According to r²SCAN+rVV10, In3AlBi4 (P-43m, cubic) has an atomic volume of 33.1 Å³/atom.

According to r2SCAN meta-GGA, Mo3Si4 (I4/mmm, tetragonal) has an atomic volume of 13.7 Å³/atom.

At the r2SCAN meta-GGA level, V2Mn3Ga (P-3m1, trigonal) shows an atomic volume of 13.5 Å³/atom.

At the HSE06 hybrid DFT level, CuV2O6 (P-1) shows an atomic volume of 13.1 Å³/atom.

According to r2SCAN meta-GGA, VCoB3 (Cmcm) has an atomic volume of 7.7 Å³/atom. In experiments on it, the volume is 7.95 Å³/atom (diffraction).

At the r²SCAN+U level, Ni5GeO4(BO3)2 (Pnma, orthorhombic) shows an atomic volume of 9.2 Å³/atom.

According to r2SCAN meta-GGA, α-Ti3SiC2 (nonmagnetic calculation) has an atomic volume of 12.0 Å³/atom. Experimentally, Ti3SiC2 (P63/mmc) has a volume of 11.96 Å³/atom (diffraction).

According to r2SCAN meta-GGA, C14 Nb2Co3Si has an atomic volume of 12.6 Å³/atom.

According to r2SCAN meta-GGA, ScCoSn (Pnma, orthorhombic) (nonmagnetic calculation) has an atomic volume of 18.0 Å³/atom.

According to r2SCAN meta-GGA, La3ThH8 (Pm-3m) has an atomic volume of 14.7 Å³/atom.

At the r2SCAN meta-GGA level, Ba3P2S8 (P-3m1, trigonal) shows an atomic volume of 25.9 Å³/atom.

According to DFT (PBEsol), LaMn2Si2 (I4/mmm, tetragonal) has an atomic volume of 16.5 Å³/atom. In the lab, it shows a volume of 17.96 Å³/atom (diffraction).

According to r²SCAN+rVV10, SnP2Se6 (R3) has an atomic volume of 26.0 Å³/atom.

At the r²SCAN+U level, K2MnV2O7 (P-42_1m, tetragonal) shows an atomic volume of 17.1 Å³/atom.

According to DFT-LDA, BaRuB (P4/nmm, tetragonal) has an atomic volume of 24.6 Å³/atom.

At the r2SCAN meta-GGA level, Be2TeSe (R3m, rhombohedral) shows an atomic volume of 19.9 Å³/atom.

According to r²SCAN+rVV10, chalcopyrite MgSnAs2 has an atomic volume of 27.3 Å³/atom.

At the r2SCAN meta-GGA level, MgTi4N5 (Immm, orthorhombic) shows an atomic volume of 9.5 Å³/atom.

According to HSE06 hybrid DFT, KMnI3 (Pnma, orthorhombic) has an atomic volume of 37.2 Å³/atom.

According to r²SCAN+rVV10, Bi8Se3 (R-3m, rhombohedral) has an atomic volume of 32.3 Å³/atom.

According to r2SCAN meta-GGA, Na2CaO2 (P-3m1, trigonal) has an atomic volume of 13.6 Å³/atom.

According to r2SCAN meta-GGA, Co2GaSn (Fm-3m) has an atomic volume of 13.4 Å³/atom.

At the r2SCAN meta-GGA level, NbSi (Cmcm, orthorhombic) shows an atomic volume of 15.3 Å³/atom.

At the r²SCAN0 level, Sr4Bi2O (I4/mmm, tetragonal) shows an atomic volume of 31.3 Å³/atom.

At the r²SCAN+rVV10 level, Fe3Se8 (R-3) shows an atomic volume of 18.1 Å³/atom.

At the r2SCAN meta-GGA level, 4H-BaRuO3 shows an atomic volume of 13.7 Å³/atom. Experiment gives BaRuO3 (R-3m) a volume of 13.78 Å³/atom (diffraction).

At the r2SCAN meta-GGA level, RbBaI3 (R-3, rhombohedral) shows an atomic volume of 56.1 Å³/atom.

At the r2SCAN meta-GGA level, GeO (P2_12_12_1, orthorhombic) shows an atomic volume of 15.4 Å³/atom.

At the r²SCAN+U level, Magnéli phase V6O11 shows an atomic volume of 10.1 Å³/atom. Experimentally, V6O11 (P-1) has a volume of 10.00 Å³/atom (diffraction).

According to r²SCAN+rVV10, LiAuSe2 (C2/m) has an atomic volume of 21.7 Å³/atom.

At the r2SCAN meta-GGA level, Cu2InAlS4 (I-4, tetragonal) shows an atomic volume of 19.7 Å³/atom.

According to r²SCAN+rVV10, scheelite-type CaMoO4 (I41/a) has an atomic volume of 12.8 Å³/atom. Experiment gives CaMoO4 (I41/a) a volume of 12.99 Å³/atom (298 K, diffraction).